Computed values

Cd4Te3Se in P-43m was studied in PBE0, where its calculated band gap equals 1.87 eV.
Within GGA-PBE, the (001) face of pseudobrookite Ti2MgO5 (slab thickness = 5.1 Å) is found to have a calculated band gap of 2.76 eV. Measurements on bulk Ti2MgO5 (Cmcm) find a band gap of 3.6 eV (298 K).
A sheet of InOCl in Pmmn (2 layers) was studied in PBE+D3, where its calculated band gap equals 2.50 eV.
Within rSCAN, Al2Ti8C3N3 in P3m1, trigonal is found to have a calculated band gap of 0.00 eV.
The (11-20) face of InCu2AlO4 in P-3m1, trigonal (slab thickness = 4.7 Å) was studied in HSEsol, where its calculated band gap equals 1.47 eV.
MoWO4 in Cm, monoclinic was studied in HSE06@PBE, where its calculated band gap equals 1.59 eV.
GaAl3F12 in Im-3m, cubic was studied in GGA-PBE, where its calculated band gap equals 6.22 eV.
Within r2SCAN+D3(BJ), a sheet of SnPt2S6 in P-31m (2 layers) is found to have a calculated band gap of 1.83 eV.
Within r²SCAN, SrBaO2 in P4/mmm, tetragonal is found to have a calculated band gap of 2.52 eV.
Within GGA-PBEsol, ScInGa2N4 in P1 is found to have a calculated band gap of 1.66 eV.
Within r²SCAN, a sheet of MoSTe in R3m, rhombohedral (2-layer) (remark: doubtful: the gap is so narrow that the bands may be crossed or inverted) is found to have a calculated band gap of 0.12 eV.
The (110) face of WGeSi in I4mm, tetragonal (slab thickness = 9.3 Å) was studied in GGA-PBE, where its calculated band gap equals 0.00 eV.
Within HSE, Al4As3N in Pm-3m, cubic is found to have a calculated band gap of 0.00 eV.
The (111) face of vacancy-ordered double perovskite SnCs2Cl6 (slab thickness = 18.6 Å) was studied in DFT-LDA, where its calculated band gap equals 2.13 eV. When bulk SnCs2Cl6 (cubic vacancy-ordered double perovskite, Fm-3m) is measured, the optical gap is 3.97 eV (powder, UV-visible reflectance/absorption).
The (110) face of Ni2Si in Fm-3m, cubic (slab thickness = 16.9 Å) was studied in GGA-PBE, where its calculated band gap equals 0.00 eV. Experimentally, bulk Ni2Si (Pnma) has a band gap of 0 eV (metallic, no gap).
Within HSE06@PBE, moganite (SiO2) is found to have a calculated band gap of 7.65 eV. Experimentally, SiO2 (hexagonal, P3121) has a band gap of 8.9 eV (direct).